Calculations on tetragonal lead tellurite with r²SCAN+rVV10 yield an average volume per atom of 16.7 Å³/atom. In experiments on PbTeO3 (C2/c), the volume is 17.79 Å³/atom (diffraction).